First-principles data

| compound | space group | system | theory | volume [Å^3/atom] | measured |
|---|---|---|---|---|---|
| alpha-SnO | P4/nmm | -2.4% biaxial strain in the (001) plane | PBE+D3(BJ) | 17 | unstrained SnO (P4/nmm): volume = 17.48 Å³/atom (diffraction) |
| Sn3Si4C5Ge2 | Cm | - | r²SCAN | 15 | - |